Simulation summary

Calculations on the tungsten molybdenum selenide WMo₃Se₈ (space group Pmm2) (-1.5% biaxial strain in the (010) plane) with rev-vdW-DF2 yield a harmonic mean of the directional hole effective masses of 1.104 m_0, an E_strain of 6.635 meV atom⁻¹ and an average in-plane stress (tensile positive) of -3.417 GPa.
Calculations on In4GaSb5 (space group R3m) (at 1.5 GPa) with DFT-PBE yield a volume per atom of 34.0 A^3/atom.
Calculations on Zr₃GeO₈ (space group Cm) with SevenNet-0 (machine-learned potential) (remark: without LO-TO splitting) yield a highest optical phonon frequency at Γ of 770 cm-1.
With DFT-PBEsol, we obtain for GaAl₂B₂As₅ (space group Imm2) (-1% uniaxial strain along [100]) a computed min. direct gap of 0.296 eV.
Calculations on Pt2Mo-type VNi₂ (space group Immm) (+0.75% biaxial strain in the (010) plane) with DFT-PBEsol yield a cell length a of 2.516 Å, a b lattice parameter of 3.483 Å, a cell parameter along the c axis of 7.562 Å, a density of 8.436 g/cm³, a mean distance to the closest neighbouring atom of 2.488 Å and a shortest Ni nearest-neighbour distance of 2.485 Å. Measurements on VNi2 (Immm) find a = 2.559, b = 3.549, c = 7.641 Å (diffraction, on the paper's own axes).
With DFT-PBE, we obtain for B2 TiPt (space group Pm-3m) (remark: without LO-TO splitting) a highest optical phonon frequency at Γ of 138 cm-1.
With LAK, we obtain for the yttrium gallium aluminum nitride YGaAl₂N₄ (space group C2/m) (-1% uniaxial strain along [100]) (remark: doubtful: it relaxed to a cell whose proportions differ from the given one's by over 8%) a conduction-band effective mass of 0.28 m_0.
With revPBE, we obtain for the ruthenium cobalt silicide RuCo₃Si₄ (space group R3) (+1% uniaxial strain along [1-100], other dimensions held) a magnetic moment per atom of 0.11 μB/atom.
Calculations on the magnesium calcium tin sulfide Mg₂CaSn₂S₅ (space group I4/mmm) with SevenNet-0 (machine-learned potential) (remark: without LO-TO splitting) yield a highest optical phonon frequency at Γ of 321 cm-1.
With DFT-PBEsol, we obtain for CsBC₇ (space group Amm2) a cell length a of 5.937 Å, a b lattice parameter of 5.054 Å, a cell parameter along the c axis of 8.756 Å, a density of 2.879 g/cm³ and a mean distance to the closest neighbouring atom of 1.641 Å.
Calculations on HfZrCN (space group P-6m2) with AM05 yield an electronic density of states at the Fermi level N(E_F) of 0.240 states/eV per atom.
With DFT (LDA), we obtain for NiO (nickel(II) oxide) (space group R-3m) (+2.4% uniaxial strain along [0001]) a highest spin moment of any atom of 1.161 μB. As measured, unstrained NiO (rhombohedral, R-3m) has an ordered moment of 2 μB (for Ni, neutron diffraction).
With DFT (LDA), we obtain for AgTaO₃ (silver tantalate) (space group R-3c) (+0.75% uniaxial strain along [0001]) a computed band-gap energy of 1.63 eV.
With DFT-PBEsol, we obtain for the tungsten molybdenum silicide WMoSi₄ (space group C2/m) a shortest W nearest-neighbour distance of 2.605 Å and a maximum distance from W to its first-shell neighbors of 2.616 Å.
With DFT-PBEsol, we obtain for the cadmium mercury selenide Cd₃HgSe₄ (space group P3m1) a volume per atom of 28.5 A^3/atom.
Calculations on ScInH₂F₂ (space group R3m) with DFT (LDA) (remark: doubtful: it includes the strain energy of another functional's geometry) yield a formation energy of -1.64 eV per atom.